DFT results

DFT (r2SCAN) run on orthorhombic KTlS [Pnma, #62] finished: crystal density = 5.003 g/cm^3, ⟨d_NN⟩ = 2.950 Å, cell length a = 7.293 Å, length of lattice vector b = 4.831 Å, unit cell dimension c = 10.38 Å, mean interatomic distance between thallium and its 13 nearest neighbouring atoms = 3.658 Å
DFT (r2SCAN) run on monoclinic FeAsSe [P21/c, #14] finished: crystal density = 7.348 g/cm^3, ⟨d_NN⟩ = 2.328 Å, cell length a = 5.920 Å, length of lattice vector b = 5.854 Å, unit cell dimension c = 5.968 Å, conventional unit cell angle β = 113.6 ° [lab value: density = 7.24 g/cm³ (arsenopyrite type, 298 K, X-ray density), a = 5.959, b = 5.875, c = 5.998 Å (synchrotron powder X-ray diffraction, on the paper's own axes)]
DFT (r2SCAN) run on rhombohedral VNb2B6 [R-3m, #166] finished: crystal density = 6.315 g/cm^3, ⟨d_NN⟩ = 1.961 Å, cell length a = 5.314 Å, unit cell dimension c = 9.731 Å, mean interatomic distance between vanadium and its 12 nearest neighbouring atoms = 2.396 Å, mean interatomic distance between niobium and its 12 nearest neighbouring atoms = 2.404 Å
DFT (r2SCAN) run on Zr3VCo2 [Fmm2] finished: crystal density = 7.339 g/cm^3, ⟨d_NN⟩ = 2.627 Å, cell length a = 5.292 Å, length of lattice vector b = 8.639 Å, unit cell dimension c = 8.758 Å, mean interatomic distance between vanadium and its 15 nearest neighbouring atoms = 3.056 Å
r2SCAN+D3(BJ) run on Br4ICl3 [Imm2] finished: crystal density = 3.735 g/cm^3, ⟨d_NN⟩ = 2.445 Å, cell length a = 6.617 Å, length of lattice vector b = 15.89 Å, unit cell dimension c = 4.675 Å, mean interatomic distance between chlorine and its 2 nearest neighbouring atoms = 2.470 Å
DFT (r2SCAN) run on trigonal ordered Hf0.5Zr1.5Al [P-3m1, #164] finished: crystal density = 6.881 g/cm^3, ⟨d_NN⟩ = 2.865 Å, cell length a = 4.879 Å, unit cell dimension c = 5.924 Å, mean interatomic distance between zirconium and its 11 nearest neighbouring atoms = 3.077 Å, mean interatomic distance between hafnium and its 11 nearest neighbouring atoms = 3.139 Å
hybrid DFT (HSE06) run on rhombohedral Ga4AgCu3O8 [R-3m, #166] finished: crystal density = 6.508 g/cm^3, ⟨d_NN⟩ = 1.914 Å, cell length a = 5.969 Å, unit cell dimension c = 17.50 Å, mean interatomic distance between copper and its 2 nearest neighbouring atoms = 1.877 Å
hybrid DFT (HSE06) run on triclinic GaAl3Ag4Se8 [P1, #1] finished: crystal density = 5.046 g/cm^3, ⟨d_NN⟩ = 2.460 Å, cell length a = 6.787 Å, length of lattice vector b = 6.987 Å, unit cell dimension c = 8.425 Å, mean interatomic distance between aluminum and its 4 nearest neighbouring atoms = 2.401 Å
hybrid DFT (HSE06) run on rhombohedral Cr2SrRb2O8 [R-3m, #166] finished: crystal density = 3.839 g/cm^3, ⟨d_NN⟩ = 1.873 Å, cell length a = 5.779 Å, unit cell dimension c = 22.01 Å, mean interatomic distance between rubidium and its 10 nearest neighbouring atoms = 3.031 Å [lab value: a = 5.745, c = 21.854 Å (298 K, powder X-ray diffraction)]
DFT (PBEsol) run on orthorhombic CuFe4Ni3 [Cmmm, #65] finished: crystal density = 8.821 g/cm^3, ⟨d_NN⟩ = 2.465 Å, cell length a = 6.965 Å, length of lattice vector b = 7.172 Å, unit cell dimension c = 3.490 Å, mean interatomic distance between copper and its 12 nearest neighbouring atoms = 2.494 Å
DFT (r2SCAN) run on monoclinic Sn4La4ZnMg3 [C2/m, #12] finished: crystal density = 5.700 g/cm^3, ⟨d_NN⟩ = 3.150 Å, cell length a = 6.448 Å, length of lattice vector b = 16.39 Å, unit cell dimension c = 6.445 Å, conventional unit cell angle β = 90.06 °
DFT (PBEsol) run on monoclinic PdNiPt2Fe8 [C2/m, #12] finished: crystal density = 11.26 g/cm^3, ⟨d_NN⟩ = 2.544 Å, cell length a = 7.267 Å, length of lattice vector b = 7.267 Å, unit cell dimension c = 5.881 Å, conventional unit cell angle β = 107.9 °